Sr2MgV2O8 [R-3m] was studied in PBEsol, where its atomic volume equals 13.2 Å^3/atom.
Al₃Ni₃Co [Imm2] was studied in MACE-MPA-0 (machine-learned potential), where its atomic volume equals 12.2 Å^3/atom.
MgZnIn [P-6m2] was studied in r²SCAN, where its atomic volume equals 20.5 Å^3/atom.
As measured, C (Fd-3m) has a volume of 5.67 Å³/atom (293 K, diffraction). Within GFN1-xTB (tight binding), C [Fd-3m] is found to have an atomic volume of 5.6 Å^3/atom.
Experimentally, AgBaSb (P63/mmc) has a volume of 30.99 Å³/atom (diffraction). AgBaSb [I4₁md] was studied in PBEsol, where its atomic volume equals 30.7 Å^3/atom.
Within r²SCAN, Nb₆Al₂MgC₃ [Cm] is found to have an atomic volume of 14.9 Å^3/atom.
CdAg₂SiTe₄ [I4̄2m] was studied in r²SCAN, where its atomic volume equals 31.5 Å^3/atom.
MoRh3Zn2 [P4/mmm] was studied in PBEsol, where its atomic volume equals 13.5 Å^3/atom.
Within HSE06, CsRb2Au3SbAs [R3m] is found to have an atomic volume of 33.8 Å^3/atom.
BeMg₅S₃Te₃ [Cm] was studied in PBEsol, where its atomic volume equals 25.4 Å^3/atom.
Within r²SCAN, Hg₂GeTe₄ [Fmm2] is found to have an atomic volume of 35.2 Å^3/atom.
Within MACE-MPA-0 (machine-learned potential), Cu₃InO₂ [Cmce] (remark: doubtful: it relaxed to a cell whose proportions differ from the given one's by over 8%) is found to have an atomic volume of 16.0 Å^3/atom.
Within LAK, chalcopyrite CdSnP2 [I-42d] is found to have an atomic volume of 26.7 Å^3/atom.
Within PET-OMAD-S (machine-learned potential), PdIr₄Nb₅ [P4/mmm] is found to have an atomic volume of 15.6 Å^3/atom.
Al₆ZrSc₂ [P6/mmm] was studied in r2SCAN+rVV10, where its atomic volume equals 18.0 Å^3/atom.
Cs2Ti2Te3Se [P1] was studied in PBEsol, where its atomic volume equals 38.5 Å^3/atom.
MnPtNi4 [P2/m] was studied in PET-OMat-S (machine-learned potential), where its atomic volume equals 12.0 Å^3/atom.
Pd₂Ni₂PtZr [Imm2] was studied in r²SCAN, where its atomic volume equals 14.4 Å^3/atom.
Co₂Hf₃Si₃ [Cmcm] was studied in PBEsol, where its atomic volume equals 14.8 Å^3/atom.
Within rVV10, GaGeTe₃ [P3̄1m] is found to have an atomic volume of 31.0 Å^3/atom.
GaInRb₂As₂O [Cm] was studied in r²SCAN, where its atomic volume equals 26.2 Å^3/atom.
ZnNi₄ [R3̄m] was studied in PBEsol, where its atomic volume equals 10.8 Å^3/atom.
silicon monosulfide [Imma] was studied in rev-vdW-DF2, where its atomic volume equals 23.8 Å^3/atom.
Within HSE06, GaInTe₃ [C2] is found to have an atomic volume of 35.1 Å^3/atom.
Within HSE06, Ru₃TaSi₂ [P4/mmm] is found to have an atomic volume of 13.3 Å^3/atom.
Within PBEsol, In₂Ir₃ScZr [Pm] is found to have an atomic volume of 18.4 Å^3/atom.
In experiments on PbAgAsS3 (P21/c), the volume is 22.90 Å³/atom (diffraction). Within r²SCAN, marrite (PbAgAsS₃) is found to have an atomic volume of 23.6 Å^3/atom.
Within r²SCAN, Sn₅Pt₂ [R3̄m] is found to have an atomic volume of 23.8 Å^3/atom.
Within optB86b-vdW, ordered Ta₀.₅Nb₀.₅Te₄ [P422] is found to have an atomic volume of 29.4 Å^3/atom.
Within PBEsol, Ag₂PtMg₆ [P3̄m1] is found to have an atomic volume of 18.4 Å^3/atom.
Zr₃GeO [Cmcm] was studied in r2SCAN+D3(BJ), where its atomic volume equals 16.6 Å^3/atom.
Within HSE06, Ba2SrLu4O9 [R3] is found to have an atomic volume of 16.0 Å^3/atom.